VCr2Si6 in I4/mmm by DFT-r2SCAN -> G 170 GPa, modulus of elasticity in tension 399 GPa
Rb3ReO5 in P-1 by DFT-r2SCAN -> G 9 GPa, modulus of elasticity in tension 25 GPa
MgAl2S4 in R-3m by r2SCAN+rVV10 -> G 24 GPa, modulus of elasticity in tension 60 GPa
Ca2WRe2O12 in C2/c by DFT-r2SCAN -> G 25 GPa, modulus of elasticity in tension 62 GPa
Re8CuAl5 in P4mm by DFT-r2SCAN -> G 139 GPa, modulus of elasticity in tension 352 GPa
Cu3Sn in P63/mmc by r2SCAN+rVV10 -> G 49 GPa, modulus of elasticity in tension 131 GPa; vs experimental value: Cu3Sn (Pmmn): shear modulus 41.69 GPa (293 K, from Young's modulus and Poisson's ratio measured in compression); Cu3Sn (ε): Young's modulus 133 GPa
SrCa6Pd3O12 in P2/c by DFT-r2SCAN -> G 55 GPa, modulus of elasticity in tension 141 GPa
Lu4Sc9Si2S11 in P-1 by DFT-r2SCAN -> G 61 GPa, modulus of elasticity in tension 150 GPa
Co4Mn19S14 in P-4m2 by DFT-r2SCAN -> G 27 GPa, modulus of elasticity in tension 71 GPa
Mg3VO4 in P2/c by r2SCAN+U -> G 127 GPa, modulus of elasticity in tension 306 GPa
NaMgH3 in Pnma by DFT-r2SCAN -> G 20 GPa, modulus of elasticity in tension 49 GPa
W4B4Se11S in P-3m1 by r2SCAN+rVV10 -> G 38 GPa, modulus of elasticity in tension 92 GPa